DFT results

orthorhombic MgZnO2 (space group Pmn21) (under uniaxial strain of -1% in the [010] direction) was studied in HSE06@PBE, where its computed band gap equals 3.55 eV. As measured, MgZnO2 (alloy, P63mc) has a band gap of 4.5 eV (film).
trigonal VPtS2Se2 (space group P-3m1) ((0001) biaxial strain, ε∥ = +1.6%, ε⊥ = 0) was studied in vdW-DF-cx, where its computed band gap equals 0.00 eV.
orthorhombic SnZrGe2Se8 (space group Pmm2) (under 8 GPa) was studied in LDA, where its computed band gap equals 0.00 eV.
w-BN (space group P63mc) was studied in PBE0@PBE, where its computed band gap equals 7.25 eV. Experimentally, BN (hexagonal, P63/mmc) has a band gap of 5.97 eV (bulk).